Li3Cu5GaGe3 [Imm2] by r2SCAN meta-GGA → formation energy -0.11 eV/atom
Ba$_{2}$RuO$_{3}$(BO$_{3}$) [R3m, rhombohedral] by r2SCAN meta-GGA → density 5.79 g/cm³, energy above competing phases 59 meV/atom, cohesive energy 5.72 eV/atom
ScWI6 [Fm-3m] by r2SCAN+rVV10 → density 4.60 g/cm³, energy above competing phases 416 meV/atom, cohesive energy 3.06 eV/atom
Pd$_{2}$MnGe [P6$_{3}$/mmc, hexagonal] by r2SCAN meta-GGA → density 8.81 g/cm³, energy above competing phases 94 meV/atom, cohesive energy 4.22 eV/atom, states at Fermi level 0.42 per eV per atom
NaBeCl$_{3}$ [P$\bar{1}$, triclinic] by r2SCAN0 → theoretical band gap 8.11 eV
pyrite TiO$_{2}$ by r2SCAN meta-GGA → volume 9.6 Å³/atom; vs experimental value: TiO2 (P42/mnm): volume = 10.41 Å³/atom (diffraction)
ReO3-type WO$_{3}$ by DD-r2SCANH with spin-orbit coupling → theoretical band gap 1.59 eV; vs experimental value: WO3 (P21/c): band gap = 2.7 eV (n-type)
Ba$_{4}$B$_{2}$ON$_{4}$ [C2/m, monoclinic] by HSE06 hybrid DFT → theoretical band gap 2.08 eV
beta-MoB$_{2}$ by DFT (PBEsol) → net magnetic moment 0.00 μB/atom
MgP$_{4}$ [P2$_{1}$/c, monoclinic] by r2SCAN meta-GGA → density 2.50 g/cm³, energy above competing phases -109 meV/atom, cohesive energy 3.45 eV/atom; vs experimental value: MgP4 (CdP4 type, P21/c): density = 2.56 g/cm³ (powder, directly measured density)
HgHCl [P4/nmm, tetragonal] by rev-vdW-DF2 → formation energy -0.30 eV/atom
Pb3(PO4)2 [Cm] by r2SCAN+rVV10 → theoretical least direct gap 4.01 eV
Cs4MnS4 [P-1], compare: mixture by LDA against the same mixture → energy in LDA above the mixture of its competing phases 51 meV per atom
MgSO$_{4}$ [R$\bar{3}$, rhombohedral] by r2SCAN+rVV10 → volume 11.4 Å³/atom; vs experimental value: MgSO4 (Pnma): volume = 11.30 Å³/atom (4 K, diffraction)
Gd$_{4}$In$_{2}$O$_{9}$ [C2/m, monoclinic] by r2SCAN meta-GGA → formation energy -3.08 eV/atom
V$_{3}$O$_{7}$ [P2$_{1}$/m, monoclinic] by r2SCAN+U → volume 14.0 Å³/atom
AcPo [Pm$\bar{3}$m, cubic] by DFT (PBE) → net magnetic moment 0.15 μB/atom
BiTeI [P3m1, trigonal] by a fit to the RPA's screening (on r2SCAN's bands) → inverse range of the screening 1.15 Å⁻¹
HfNCl [R$\bar{3}$m, rhombohedral] by DFT (PBE) → theoretical band gap 2.30 eV; vs experimental value: band gap = 3.5 eV (β, indirect, approximate)
Li3MoBr6 [P-62m] by r2SCAN meta-GGA → net magnetic moment 0.00 μB/atom
Tl$_{2}$Cd$_{2}$Te$_{3}$ [C2/m, monoclinic] by r2SCAN meta-GGA → formation energy -0.46 eV/atom
Y2Cu2SeS3 [P-1] by r2SCAN meta-GGA → formation energy -1.56 eV/atom
Cs$_{2}$MnAuF$_{8}$ [P$\bar{1}$, triclinic] by r2SCAN+U+rVV10 → largest atomic moment 3.23 μB, magnetisation 0.00 T, lead of parallel spins over the best other order -2.4 meV per magnetic atom
Cs$_{3}$Bi$_{2}$Mn$_{2}$O$_{9}$ [R32, rhombohedral] by r2SCAN+U → density 5.78 g/cm³, energy above competing phases 178 meV/atom
K$_{5}$Th$_{2}$F$_{13}$ [Cmc2$_{1}$, orthorhombic] by r2SCAN meta-GGA → net magnetic moment 0.00 μB/atom
scheelite-type KRuO$_{4}$ by r2SCAN meta-GGA → density 3.37 g/cm³, cohesive energy 4.31 eV/atom; vs experimental value: density = 3.32 g/cm³
LuTaO$_{4}$ [Cmc2$_{1}$, orthorhombic] by HSE06 hybrid DFT → theoretical band gap 5.18 eV
Ba2BiF [P21/c] by r2SCAN meta-GGA → theoretical band gap 1.34 eV
AuInS2 [I-42d] by r2SCAN+rVV10 → theoretical band gap 0.00 eV
α-LiGaO$_{2}$ by r2SCAN meta-GGA → net magnetic moment 0.00 μB/atom
Y3BiSe6 [Pm] by r2SCAN+rVV10 → volume 25.1 Å³/atom
TiFeAlC [P4/nmm, tetragonal] by r2SCAN meta-GGA → shear modulus 113 GPa, Young's modulus 276 GPa